{"formula": "rutile ruthenium dioxide", "case": "under biaxial strain of -2.4% in the (001) plane", "xc": "DFT (PBEsol)", "cell volume per atom [Å³ per atom]": 10.0, "experiment": "unstrained RuO2 (P42/mnm): volume = 10.45 Å³/atom (diffraction)"}
{"formula": "CoPd", "sg": "R-3m", "xc": "PET-OMat-S (machine-learned potential)", "cell volume per atom [Å³ per atom]": 13.4}
{"formula": "ordered Ga0.8Al0.2P0.6As0.4", "sg": "Cm", "xc": "PET-OMAD-S (machine-learned potential)", "cell volume per atom [Å³ per atom]": 21.2}
{"formula": "zirconium carbide", "sg": "P63/mmc", "case": "pressurized to 5 GPa", "xc": "DFT (r2SCAN)", "cell volume per atom [Å³ per atom]": 12.8, "experiment": "ZrC (Fm-3m) at ambient pressure: volume = 12.98 Å³/atom (298 K, diffraction)"}
{"formula": "HgMn5Se2Te4", "sg": "P3m1", "xc": "PET-OMat-S (machine-learned potential)", "cell volume per atom [Å³ per atom]": 30.9}
{"formula": "Mo2CoAl", "sg": "F-43m", "xc": "MACE-MPA-0 (machine-learned potential)", "cell volume per atom [Å³ per atom]": 13.9}
{"formula": "GeSiO4", "sg": "P321", "case": "-1.6% biaxial strain in the (0001) plane", "xc": "DFT (PBE)", "cell volume per atom [Å³ per atom]": 16.9}
{"formula": "ordered LiTa0.5Nb0.5O3", "sg": "R3", "case": "under biaxial strain of +1.5% in the (10-10) plane", "xc": "MACE-MPA-0 (machine-learned potential)", "cell volume per atom [Å³ per atom]": 11.9}
{"formula": "rutile SnO2", "sg": "P42/mnm", "case": "+1% biaxial strain in the (001) plane", "xc": "DFT (PBE)", "cell volume per atom [Å³ per atom]": 12.8, "experiment": "unstrained SnO2 (P42/mnm): volume = 11.97 Å³/atom (diffraction)"}
{"formula": "ilmenite NaBiO3", "sg": "R-3", "xc": "DFT (LDA)", "cell volume per atom [Å³ per atom]": 14.0, "experiment": "volume = 14.30 Å³/atom (diffraction)"}
{"formula": "NbVN2", "sg": "Pmm2", "xc": "SevenNet-l3i5 (machine-learned potential)", "cell volume per atom [Å³ per atom]": 10.0}
{"formula": "InLiH2F2", "sg": "R3m", "case": "pressurized to 8 GPa", "xc": "PBE+D3", "cell volume per atom [Å³ per atom]": 9.9}